DFT results

With hybrid DFT (HSE06), we obtain for ZnAs2 [P21/c] a unit-cell edge length a of 9.313 angstrom, a unit-cell edge length b of 7.721 angstrom, a unit cell dimension c of 8.041 angstrom and a beta of 102.49 degrees. When it is measured, a = 9.287, b = 7.691, c = 8.01 Å (X-ray diffraction, on the paper's own axes).
Calculations on LiH [Fm-3m] with optB86b-vdW yield a unit-cell edge length a of 4.012 angstrom. When it is measured, a = 4.08 Å (NaCl type, 298 K).
With r²SCAN+rVV10 with independent particles and HSE06's gap, where absorption reaches 1 per μm, we obtain for monoclinic Tl2BiP2S7 [#15] (on the r2SCAN+rVV10 structure) (remark: by direct transitions alone, 0.18 eV above the indirect gap) a computed optical gap of 2.96 eV.
With DFT-PBE, we obtain for monoclinic Na7Co2O6 [#15] a formation energy per atom of -1.25 eV/atom.
With r²SCAN+D3, we obtain for hexagonal Ce7Ni3 [#186] (remark: it relaxed far from the starting structure) a unit-cell edge length a of 9.354 angstrom and a unit cell dimension c of 5.925 angstrom.
Calculations on cubic LaPdBi [#216] with RPBE yield a unit-cell edge length a of 7.022 angstrom. Experimentally, it has a = 6.82 Å.
With OFR2, we obtain for CeNiC2 [Amm2] a cell volume per atom of 12.8 Å3/atom.
With BEEF-vdW, we obtain for Y3Fe5O12 [Ia-3d] a formation energy per atom of -2.24 eV/atom. As measured, it has a formation enthalpy of -4980 kJ/mol, or -2.58 eV/atom (cubic garnet, powder, 298 K, oxide melt drop solution calorimetry).
With HSE06+D3, we obtain for olivine-type LiMgPO4 an ε(0) of 6.9. As measured, it has a static permittivity of 6.4 (ceramic, sintered at 950 C for 2 h).
Calculations on monoclinic Tl3CuNb2Se12 [#14] with BLYP (remark: it relaxed far from the starting structure) yield a unit-cell edge length a of 10.555 angstrom, a unit-cell edge length b of 15.362 angstrom, a unit cell dimension c of 18.281 angstrom and a beta of 120.24 degrees.
With r²SCANh, we obtain for tetragonal ZrAu2 [#139] a formation energy per atom of -0.65 eV/atom.
Calculations on monoclinic MnB4 [#14] with BEEF-vdW yield a cell volume per atom of 7.2 Å3/atom. In experiments on MnB4 (C2/m), the volume is 7.33 Å³/atom (diffraction).
With LAK, we obtain for α-MoO3 [#62] a unit-cell edge length a of 14.116 angstrom, a unit-cell edge length b of 3.671 angstrom and a unit cell dimension c of 4.006 angstrom. As measured, it has a = 13.855, b = 3.699, c = 3.962 Å (diffraction, on the paper's own axes).
Calculations on orthorhombic BaHgSe2 [#26] with DFT (r2SCAN) yield a unit-cell edge length a of 4.407 angstrom, a unit-cell edge length b of 15.035 angstrom and a unit cell dimension c of 7.679 angstrom. In experiments on BaHgSe2 (Pmc21), a = 4.358, b = 14.881, c = 7.59 Å (153 K, diffraction, on the paper's own axes).
Calculations on monoclinic Tl2Hg3S4 [#15] (on the r2SCAN+rVV10 structure) with PBE0 yield a computed band gap Eg of 2.98 eV. When it is measured, the optical gap is 2.05 eV (at an unstated temperature).
Calculations on A15 Nb3Pb with DFT-PBEsol yield a formation energy per atom of 0.07 eV/atom. Experimentally, Nb3Pb (Pm-3n) has a formation enthalpy of -41.6 kJ/mol (high-temperature direct synthesis calorimetry).